{"formula": "Cs₃Cd₂PbF₉", "sg": "P3̄m1, trigonal", "xc": "r²SCAN", "volume [Å³ per atom]": 19.4}
{"formula": "cubic SrTiO₃", "xc": "PET-OMAD-S+D3(BJ) (machine-learned potential)", "volume [Å³ per atom]": 11.5, "experiment": "volume = 11.85 Å³/atom (diffraction)"}
{"formula": "ScAuGe", "sg": "P6₃mc, hexagonal", "xc": "MACE-MPA-0 (machine-learned potential)", "volume [Å³ per atom]": 18.9, "experiment": "volume = 18.34 Å³/atom (diffraction)"}
{"formula": "SiSe₂", "sg": "I4̄2d, tetragonal", "xc": "PET-OMat-S (machine-learned potential)", "volume [Å³ per atom]": 27.8, "experiment": "SiSe2 (Ibam): volume = 28.28 Å³/atom (diffraction)"}